Simulation summary

At the GLLB-SC level, rhombohedral ordered CdS$_{0.5}$Se$_{0.5}$ (R3m) (-3% biaxial strain in the (0001) plane) shows a calculated band-gap energy of 1.49 eV.
According to MACE-MPA-0 (machine-learned potential), trigonal SnCd$_5$S$_5$Te (P3m1) has a C44 of 3.28 GPa, a VRH Poisson's ratio of 0.435, a polycrystalline P-wave velocity of 3.572 km s⁻¹, a transverse wave speed c$_T$ in a polycrystalline solid of 1.212 km s⁻¹ and a Debye temperature derived from elastic moduli of 144.9 K.
When BN (hexagonal (layered), P63/mmc) is measured, the smallest direct gap is 6.42 eV (film, 300 K, photocurrent excitation spectroscopy). At the r2SCAN+rVV10 level, rhombohedral BN (+2% uniaxial strain along [11-20], other dimensions held) shows a calculated E$_g$^dir of 5.296 eV.
At the HISS level, cubic CoMgSb (F$\bar{4}$3m) (remark: without LO-TO splitting) shows a highest optical phonon frequency at Γ of 269 1/cm.
According to GGA-PBEsol, triclinic Al$_2$Au$_2$Se$_3$S (P1) has a ΔE$_f$ of -0.54 eV atom⁻¹.
As measured, unstrained MoP (P-6m2) has a highest zone-centre phonon of 409 cm⁻¹ (single crystal, Raman at room temperature). According to PET-OMat-S (machine-learned potential), hexagonal MoP (P$\bar{6}$m2) (+2% biaxial strain in the (11-20) plane) (remark: without LO-TO splitting) has a highest optical phonon frequency at Γ of 383 1/cm.
At the r²SCAN level, Cd5HgTe6 (P3m1) shows a mean atomic volume of 35.3 A^3/atom.
At the GAM level, hexagonal Na$_2$K$_4$AsSb (P$\bar{6}$m2) shows a bulk modulus K of 13 GPa.